DFT results

LDA (VWN) predicts that fluorite-type NiSi2 (under uniaxial strain of -2.4% in the [001] direction, other dimensions fixed) has a density of states within about 0.2 eV of the Fermi level of 0.287 states/eV per atom and a mean Fermi velocity of 6.456 10⁵ m/s.
SevenNet-0 (machine-learned potential) gives MgAu3 (Pm-3m) a volume of 18 Å³ per atom. Measurements on MgAu3 (Cmcm) find a volume of 16.92 Å³/atom (diffraction).
r²SCAN gives monoclinic ScGa3O6 (Cm, monoclinic) an energy of formation of -2.5 eV per atom.
PET-OMat-S (machine-learned potential) gives trigonal CdHgSSe (P3m1, trigonal) (-1.5% uniaxial strain parallel to [11-20]) (remark: without LO-TO splitting) a top optical phonon of 233 cm⁻¹.